First-principles data

compound	symmetry	system	theory	calculated E<sub>gap</sub> [eV]	measured
Ti<sub>3</sub>Co<sub>3</sub>Ge<sub>2</sub>Si	P-6	P = 12 GPa	DFT-PBEsol	0.0	-
realgar (arsenic monosulfide)	-	[010]–[001] shear strain: +5.4%	PBE0@PBE	2.9	unstrained AsS (P21/c): band gap 2.4 eV (single crystal, photoconductivity threshold)
Ge3Si3N8	Pm	+0.75% biaxial strain in the (001) plane	HSE06@PBE	4.8	-
Bi<sub>2</sub>Sb<sub>2</sub>As<sub>3</sub>Br<sub>3</sub>	Cm	-3.6% strain applied along the [010] axis	DFT (LDA)	0.0	-